Formula & Symmetry & Theory & Computed bandgap energy [eV] & experiment \\
\hline
LiSi$_2$N$_3$ & Pna2$_1$, #33 & HSE06 hybrid DFT & 6.27 & LiSi2N3 (Cmc21): optical gap = 6.4 eV (the energy of exciton creation, at an unstated temperature, by diffuse reflectance) \\
AgCo$_8$S$_8$ & Fm$\bar{3}$m, #225 & r2SCAN meta-GGA & 0.00 & - \\